Computed values

Task: estimate the r²SCAN result for SnSe2 (space group I4/mcm, no. 140).
Answer: volume 25.9 Å³/atom
In experiments on SnSe2 (P-3m1), the volume is 25.74 Å³/atom (diffraction).

Q: What does r²SCAN give for MnTe (space group Cmc21) (-1.2% biaxial strain in the (100) plane)?
A: The volume is 31.2 Å³/atom.
In experiments on unstrained MnTe (P63/mmc), the volume is 25.70 Å³/atom (300 K, diffraction).

Task: estimate the PBEsol result for ordered Cs0.5K0.5PO2 (space group C2, no. 5).
Answer: volume 18.7 Å³/atom

Task: estimate the MS0 result for Al2CaSi2 (space group P63/mmc, no. 194).
Answer: calculated band gap 0.00 eV
Measurements on Al2CaSi2 (Al2CaSi2 type, P-3m1) find a band gap of 0 eV (a metal, no gap).